First-principles data

1. V₃Co₄Zn in R3̄m, no. 166: MACE-MPA-0 (machine-learned potential) atomic volume 11.9 Å^3/atom
2. SrSiO3 in Pm-3m, at 10 GPa: DFT-PBEsol atomic volume 9.3 Å^3/atom [experimental value: SrSiO3 (C2/c) at ambient pressure: volume 14.92 Å³/atom (293 K, diffraction)]